GGA-PBEsol run on cubic InPt2Zr (Fm-3m, No. 225) (remark: without LO-TO splitting) finished: highest phonon wavenumber at q = 0 (without LO–TO splitting) = 165 1/cm
HSE run on 15R-SiC (R3m) finished: cell length a = 3.073 Å, c-axis length = 37.70 Å, ρ = 3.238 g/cm3, nearest-neighbor distance averaged over all atoms = 1.882 Å, shortest C–X distance (X in the first shell) = 1.880 Å, d_max from C to its first coordination shell = 1.891 Å; vs experiment: a = 3.073 Å (15R), density 3.21 g/cm³ (15R)
r²SCAN run on tetragonal InCuNi2 (P4/mmm, No. 123) finished: bulk modulus B_0 = 162 GPa
GGA-PBEsol run on MnRh2Sn (I4/mmm) finished: cell volume per atom = 14.8 Å3/atom; vs experiment: MnRh2Sn (Fm-3m): volume 15.27 Å³/atom (diffraction)
PET-OMAD-S (machine-learned potential) run on monoclinic TiO2 (C2/m, No. 12) finished: cell volume per atom = 11.6 Å3/atom; vs experiment: TiO2 (P42/mnm): volume 10.39 Å³/atom (300 K, diffraction)
r²SCAN run on monoclinic PtSnZr2Se4Te4 (Cm, No. 8) (remark: doubtful: it includes the strain energy of another functional's geometry) finished: mixing energy relative to ZrPtSe2Te2 and ZrSnSe2Te2 in the Pm structure = 7.804 meV atom⁻¹
PET-OMat-S+D3(BJ) (machine-learned potential) run on Cd4Zn3S5Te2 (R3m) finished: formation energy per atom = -0.56 eV per atom
GGA-PBEsol run on Hf2V3Rh (R-3m) finished: cell volume per atom = 15.7 Å3/atom
GGA-PBEsol run on orthorhombic Al2NP (Pmc21, No. 26) finished: lowest zone-center optical phonon frequency (negative if imaginary) = 130.3 1/cm
HSE run on NiAs-type MgS (P63/mmc) finished: computed lowest direct bandgap = 4.645 eV
r²SCAN run on Ca6Ni2PdIn3 (Cmmm) finished: ρ = 4.633 g/cm3, nearest-neighbor distance averaged over all atoms = 3.070 Å, cell length a = 4.978 Å, lattice constant b = 14.91 Å, c-axis length = 7.810 Å, mean Pd–neighbor distance (8 nearest neighbors) = 3.018 Å
r2SCAN+rVV10 run on orthorhombic SnNbTa2S8 (Pmm2, No. 25), with the lattice vectors of Ta2NbVS8 finished: computed band-gap energy = 0.00 eV
r²SCAN run on orthorhombic Rh5W3 (Amm2, No. 38) finished: formation energy per atom = -0.19 eV per atom
r²SCAN run on rhombohedral Ag2CuSr3As3 (R32, No. 155), P = 6 GPa (remark: without LO-TO splitting) finished: highest phonon wavenumber at q = 0 (without LO–TO splitting) = 250 1/cm
GGA-PBEsol run on orthorhombic CdBe2SSe2 (Cmc21, No. 36) finished: cell volume per atom = 18.9 Å3/atom
r²SCAN run on orthorhombic ZnCd3Te4 (Amm2, No. 38), +3% strain applied along the [100] axis finished: computed band-gap energy = 1.11 eV
HSE06+D3(BJ) run on monoclinic Sc2LaF3At6 (Cm, No. 8) finished: cell volume per atom = 27.3 Å3/atom
PET-OMat-S (machine-learned potential) run on CaLaCoGa (F-43m) (remark: not the ground state) finished: bulk modulus B_0 = 44 GPa
r2SCAN+rVV10 run on L12 Pt3Fe, -0.8% equibiaxial strain in (001) (remark: not the ground state) finished: magnetic moment = 1.18 Bohr magnetons per atom; vs experiment: unstrained Pt3Fe (disordered fcc, Fm-3m): saturation moment per atom 1 μB (disordered by cold working, low temperature)
r²SCAN run on trigonal ZrHf3C2S2 (P3m1, No. 156) finished: cell volume per atom = 15.0 Å3/atom
DFT-LDA run on Cd3MgSTe3 (R3m) finished: formation energy per atom = -0.52 eV per atom
SOGGA11 run on tetragonal SnCdTl2Te4 (I-42m, No. 121) finished: computed band-gap energy = 0.69 eV
DFT-LDA run on tetragonal AlMnGe (I4mm, No. 107) finished: formation energy per atom = -0.23 eV per atom
rVV10 run on monoclinic Al2S3 (C2/m, No. 12), -3% biaxial strain in (001), no Poisson relaxation finished: lowest zone-center optical phonon frequency (negative if imaginary) = 48.17 1/cm
MACE-MPA-0 (machine-learned potential) run on trigonal Cd3Pd2 (P-3m1, No. 164) finished: bulk modulus B_0 = 70 GPa
GFN1-xTB (tight binding) run on rhombohedral AlGaPAs (R3m, No. 160), ε = -3% along [0001], all other strain components zero (remark: without LO-TO splitting) finished: highest phonon wavenumber at q = 0 (without LO–TO splitting) = 417 1/cm
AM05 run on cubic CuNbTi2 (Fm-3m, No. 225), with the lattice vectors of Ti2NbPd finished: mean density of states in a window of roughly ±0.2 eV centred on E_F = 0.958 states/eV per atom, avg. Fermi velocity v_F = 2.659 10⁵ m/s
PET-OMat-S (machine-learned potential) run on hexagonal ReO3 (P6322, No. 182) finished: cell volume per atom = 11.8 Å3/atom; vs experiment: ReO3 (Pm-3m): volume 13.02 Å³/atom (diffraction)
r²SCAN run on Cs2RbTlCl4 (I4/mmm), +2% uniaxial strain along [001] (remark: without LO-TO splitting) finished: highest phonon wavenumber at q = 0 (without LO–TO splitting) = 137 1/cm
r²SCAN run on Y6BiO12 (R-3) finished: lowest zone-center optical phonon frequency (negative if imaginary) = 126.3 1/cm
MACE-MPA-0 (machine-learned potential) run on tetragonal Pd2HfMg (P4/mmm, No. 123) finished: cell volume per atom = 17.5 Å3/atom
GGA-PBEsol run on CsRb2LiF4 (Imm2) finished: θ_D from elastic constants = 201.0 K